Computed values

Al$_4$Se$_3$S (P3m1), biaxially strained by -1% in the (0001) plane / PBE+D3(BJ) / E$_{strained}$ − E$_{unstrained}$: 2.012 meV per atom / avg. in-plane stress (+ = tension): -1.230 GPa
zinc-blende carborundum / vdW-DF-cx / Voigt–Reuss–Hill shear modulus: 188.8 GPa / VRH Young's modulus: 439.4 GPa / energy per atom referenced to the P$\bar{6}$m2 structure: -603.7 meV per atom / VRH Poisson's ratio: 0.164 / estimated Vickers hardness (empirical correlation): 28.51 GPa [experiment: shear modulus = 168.3 GPa (β, cubic), Young's modulus = 414 GPa (polycrystal, chemically vapor-deposited), Poisson's ratio = 0.17 (3C, 298 K, isotropic aggregate average from single-crystal elastic constants), Vickers hardness = 2500 kgf/mm² (β, pressureless-sintered dense commercial ceramic)]
Zn$_2$Cd$_2$MgO$_5$ (C2/m), -1.5% axial strain in the [100] direction / PBE / orientationally averaged effective hole mass (harmonic average): 1.299 m_e / E$_{strained}$ − E$_{unstrained}$: 1.250 meV per atom / uniaxial stress σ (positive in tension): -2.206 GPa
InScN$_2$ (R$\bar{3}$m) / r2SCAN / lowest zone-center optical phonon frequency (negative if imaginary): 137.6 cm⁻¹ / one-third of the trace of the high-frequency dielectric tensor: 8.130 / directionally averaged long-wavelength refractive index: 2.851 / signed birefringence (n$_ε$ − n$_ω$): -0.073
Ga5BP6 (Cm) / HSE06@PBE / calculated band gap: 1.87 eV
Pb$_2$NaCsI$_6$ (P4/mmm) / PBE / electron effective mass: 0.17 m_e
Pt2Si3 (P63/mmc), +1.6% biaxial strain in the (0001) plane / PET-MAD-S 1.6 (machine-learned potential) / E$_{strained}$ − E$_{unstrained}$: 6.416 meV per atom / avg. in-plane stress (+ = tension): 3.947 GPa
TaTi2VO8 (Cm) / PET-OMat-S+D3(BJ) (machine-learned potential) / K$_0$: 176 GPa
YGaSb$_2$ (P3m1) / PBE / elastic stiffness coefficient c$_{11}$: 46.84 GPa / elastic stiffness coefficient c$_{12}$: 22.02 GPa / elastic stiffness coefficient c$_{13}$: 28.15 GPa / elastic stiffness coefficient c$_{33}$: 76.29 GPa / elastic stiffness coefficient c$_{44}$: -3.75 GPa
Pb$_5$GeSi$_2$ (Cm) / PBE / N(E) within ~0.2 eV of E$_F$: 0.210 states/eV per atom
Pt$_3$P (I$\bar{4}$) / PBE / average volume per atom: 15.6 Å³ per atom
PtSeTe (P3m1), -2.4% axial strain in the [11$\bar{2}$0] direction / PBE / N(E) within ~0.2 eV of E$_F$: 0.299 states/eV per atom / E$_{strained}$ − E$_{unstrained}$: 4.519 meV per atom / uniaxial stress σ (positive in tension): -2.418 GPa
SnCsClI$_2$ (Pmmm), -1% axial strain in the [010] direction / PBE / calculated band gap: 1.68 eV
PbCaSe$_2$ (R$\bar{3}$m) / PBE / heat of formation: -1.27 eV/atom
Ge3Si7 (R3m), +3% biaxial strain in the (0001) plane, other dimensions held / PBE / calculated band gap: 0.46 eV [experiment: Si0.70Ge0.30 (alloy, amorphous): optical gap = 1.5 eV (film, hydrogenated (a-Si1-xGex:H))]
1T-platinum(IV) selenide (P$\bar{3}$m1) / PBE+D3(BJ) / average volume per atom: 19.8 Å³ per atom [experiment: volume = 20.18 Å³/atom (diffraction)]
GeSi$_3$ (Cm), +2% axial strain in the [001] direction / PBE / electron effective mass: 0.24 m_e
GeTi$_2$O$_4$ (Fd$\bar{3}$m) / r2SCAN / N(E) within ~0.4 eV of E$_F$: 0.497 states/eV per atom / spin polarization near the Fermi level: 88.99 % / max. atomic spin moment m$_s$: 0.705 μB
AgCsF$_3$ (I4/mcm), biaxially strained by +2.4% in the (001) plane / vdW-DF-cx / N(E) within ~0.2 eV of E$_F$: 0.243 states/eV per atom / E$_{strained}$ − E$_{unstrained}$: 3.791 meV per atom / avg. in-plane stress (+ = tension): 1.491 GPa
Ga5AlP3As3 (Cm) / PBEsol / electron effective mass: 0.10 m_e
VBC (P$\bar{6}$m2), biaxially strained by +1.2% in the (11$\bar{2}$0) plane / MACE-MPA-0 (machine-learned potential) / E$_{strained}$ − E$_{unstrained}$: 3.641 meV per atom / avg. in-plane stress (+ = tension): 6.402 GPa
YKO$_2$ (R$\bar{3}$m) / PBE / orientationally averaged effective hole mass (harmonic average): 1.072 m_e
Al2PBi (R-3m) / SevenNet-l3i5 (machine-learned potential) / Voigt–Reuss–Hill shear modulus: 24.69 GPa / VRH Young's modulus: 65.94 GPa / elastic stiffness coefficient c$_{11}$: 100.6 GPa / elastic stiffness coefficient c$_{12}$: 46.47 GPa / elastic stiffness coefficient c$_{13}$: 50.32 GPa / elastic stiffness coefficient c$_{33}$: 106.8 GPa
In$_2$CaAsP (P6$_3$mc) / HSE06 / calculated direct gap E$_g$,dir: 0.760 eV